HoRh2 (Fd-3m) | rVV10 | lattice parameter along the a axis: 7.579 angstrom [measured: a = 7.425 Å (diffraction)]
RbFeMo2O8 (P-3m1) | PBEsol | ω_max(Γ) with LO-TO splitting: 951 cm-1
In4Te3 (Pnnm, #58) | RPBE | cell volume per atom: 36.5 Å3/atom [measured: volume 31.62 Å³/atom (diffraction)]
Ti5Ge3 (P6_3/mcm, #193) | vdW-DF3-opt2 | cell volume per atom: 15.9 Å3/atom [measured: volume 16.06 Å³/atom (diffraction)]
L21 Fe2VSn | rVV10 | cell volume per atom: 13.8 Å3/atom [measured: volume 13.23 Å³/atom (diffraction)]
trigonal Cs3Bi2Br9 | HSE06 | calculated E_gap: 3.33 eV [measured: optical gap 2.58 eV (layered vacancy-ordered triple perovskite, powder, 300 K, diffuse reflectance)]
SrTa2O6 (Pnma, #62), at the r2SCAN geometry | G0W0 from r2SCAN | calculated E_gap: 5.30 eV [measured: band gap 4.4 eV (powder, diffuse-reflection absorption spectroscopy)]
hcp Ho | rev-vdW-DF2 | shear modulus of a randomly oriented polycrystal: 27.1 GPa | tensile modulus (isotropic): 67.5 GPa | isotropic Poisson's ratio: 0.244 | elastic modulus C11: 75.7 GPa | elastic modulus C12: 21.9 GPa | elastic modulus C13: 27.9 GPa [measured: shear modulus 26.3 GPa (CRC handbook value), Young's modulus 67.1 GPa (hcp), Poisson's ratio 0.255 (derived from other measured elastic data), C11 76.2 GPa (hcp, single crystal, 300 K), C12 25.6 GPa (single crystal), C13 21 GPa (single crystal)]
scheelite-type HfGeO4 | BLYP | lattice parameter along the a axis: 4.938 angstrom | unit cell dimension c: 10.779 angstrom [measured: a = 4.849 Å (scheelite, X-ray diffraction)]
chalcopyrite CuGaS2 (I-42d, #122), at the r2SCAN geometry | r2SCAN0 | calculated E_gap: 3.10 eV [measured: band gap 2.43 eV (chalcopyrite, direct)]
CoP2 (P2_1/c, #14) | optB88-vdW | formation enthalpy: -0.55 eV per atom
cubic Cu3N | BEEF-vdW | formation enthalpy: 0.32 eV per atom [measured: formation enthalpy 74.4 kJ/mol (D0_9, 298.15 K)]
CaZn2N2 (P-3m1) | vdW-DF-cx | lattice parameter along the a axis: 3.431 angstrom | unit cell dimension c: 5.949 angstrom [measured: a = 3.464, c = 6.01 Å (powder X-ray diffraction)]
beta-pyrochlore CsOs2O6 | vdW-DF3-opt2 | cell volume per atom: 14.6 Å3/atom
Cs2ZnGe3Se8 (P212121), on the r2SCAN+rVV10 structure | r2SCANh | calculated E_g (direct): 2.31 eV [measured: band gap 2.31 eV (orthorhombic)]
hexagonal WC | MACE-MPA-0 (a learned potential that was trained on PBE), at its own relaxed structure and not DFT's | formation enthalpy: -0.05 eV per atom [measured: formation enthalpy -38.1 kJ/mol, or -0.197 eV/atom (hexagonal, 298 K, error above 10%)]
double hexagonal close-packed La | LAK (remark: in its own antiferromagnetic order) | magnetic moment: 0.00 μB per atom
Lu5In3 (P6_3/mcm, #193) | vdW-DF3-opt2 | cell volume per atom: 26.4 Å3/atom
CuCd(SeO3)2 (P2_1/c, #14) | r2SCAN (remark: in its own antiferromagnetic order) | magnetic moment: 0.00 μB per atom
half-Heusler TiCoSb | r2SCAN+D4 | formation enthalpy: -0.67 eV per atom
wulfenite (PbMoO4) (I4_1/a, #88) | LAK (remark: without LO-TO splitting) | highest Γ-point phonon frequency: 880 cm-1 [measured: highest zone-centre phonon 866 cm⁻¹ (powder, Raman)]
rutile MgF2 (P42/mnm) | B3LYP | formation enthalpy: -3.89 eV per atom [measured: formation enthalpy -1124 kJ/mol (rutile)]
CeRhAs (Pnma) | revPBE | shear modulus of a randomly oriented polycrystal: 29.0 GPa | tensile modulus (isotropic): 79.2 GPa | isotropic Poisson's ratio: 0.365 | elastic modulus C11: 103 GPa | elastic modulus C12: 53.5 GPa | elastic modulus C13: 72.3 GPa
RbTiO(PO4) (Pna21) | B3LYP | shear modulus of a randomly oriented polycrystal: 51.0 GPa | tensile modulus (isotropic): 127 GPa | isotropic Poisson's ratio: 0.246 | elastic modulus C11: 152 GPa | elastic modulus C12: 44.8 GPa | elastic modulus C13: 47.0 GPa